Ti2S (P63/mmc) | r2SCAN+SOC | atomic volume: 16 A^3/atom; vs observed: Ti2S (Pnnm): volume = 14.72 Å³/atom (diffraction)
Ti3NbRu3Co (P4mm) | CHGNet 0.3.0 (machine-learned potential) | atomic volume: 15 A^3/atom
CuAlTe2 (copper aluminum ditelluride) (I-42d) | HSE06 | atomic volume: 28 A^3/atom
CsRbCu6Se4 (Cm) | SevenNet-l3i5 (machine-learned potential) | atomic volume: 21 A^3/atom
GdO2 (C2/m) | r2SCAN | atomic volume: 13 A^3/atom
Ga4Al3P6As (R3m), -1% biaxial strain parallel to (10-10) | PBEsol | atomic volume: 20 A^3/atom
BaCaSnBiO6 (F-43m), at 9 GPa | LDA | atomic volume: 14 A^3/atom
Sn2CdS3 (Cmmm), chemically ordered, Cmmm | MACE-MPA-0 (machine-learned potential) | atomic volume: 24 A^3/atom
RhIn2 (Fm-3m) | rMS-RPBEl | atomic volume: 21 A^3/atom
CoCN2 (P63/mmc) | PBEsol | atomic volume: 9 A^3/atom
MgNi2Ga (Pm-3m) | r2SCAN | atomic volume: 13 A^3/atom
Zr2TiCrS8 (P-3m1) | rev-vdW-DF2 | atomic volume: 20 A^3/atom
zinc-blende InSb (F-43m) | TPSS | atomic volume: 36 A^3/atom; vs observed: volume = 33.85 Å³/atom (diffraction)
SrAl2HfO6 (R32) | r2SCAN | atomic volume: 10 A^3/atom
Ti2Pt2InSb (I-42d), +2.4% biaxial strain in the (001) plane | HSE06 | atomic volume: 20 A^3/atom
CaLaAg2Pb2 (P-3m1) | LDA | atomic volume: 25 A^3/atom